| compound | symmetry | system | functional | remark | result | experiment |
|---|---|---|---|---|---|---|
| Co4PtNi3 | C2/m | -1.5% biaxial strain in the (100) plane | DFT (PBEsol) | - | longest Pt bond length in the first coordination shell 2.570 Å; out-of-plane strain normal to (100) 0.934 % | - |
| Cd2LaRh | Cmcm | +1% uniaxial strain along [010] | DFT (r2SCAN) | - | mean density of states in a window of roughly ±0.2 eV centred on EF 0.528 states/eV per atom; ΔE vs. the undeformed cell 0.653 meV per atom; uniaxial stress (tension positive) 1.086 GPa | - |
| Ta2WVTe8 | P3m1 | +1.6% biaxial strain in the (0001) plane | GAM | - | theoretical energy gap 0.00 eV | - |
| Fe4CoSn2 | R-3m | at 3 GPa | SevenNet-0 (machine-learned potential) | - | mean atomic volume 13.7 Å3/atom | - |
| cubic scandium fluoride | - | -3% uniaxial strain along [110] | MACE-MPA-0 (machine-learned potential) | - | mean atomic volume 16.8 Å3/atom | unstrained ScF3 (Pm-3m): volume = 16.15 Å³/atom (300 K, diffraction) |
| Ta2Cr2AlC3 | P63/mmc | +1% biaxial strain in the (0001) plane, other dimensions held | DFT (PBEsol) | - | avg. NN distance rNN 2.161 Å; distance from carbon to the closest atom in its first coordination shell 1.978 Å; longest C bond length in the first coordination shell 2.222 Å | - |
| CB4Cl6O | R3m | - | r2SCAN+D3(BJ) | - | mean atomic volume 21.3 Å3/atom | volume = 22.69 Å³/atom (292 K, diffraction) |
| TiCo2Al | P4/mmm | - | RPA@PBEsol | doubtful: it includes the strain energy of another functional's geometry | enthalpy of formation -0.45 eV per atom | TiCo2Al (Fm-3m): formation enthalpy = -220 kJ/mol (powder, 298 K, high-temperature direct synthesis calorimetry) |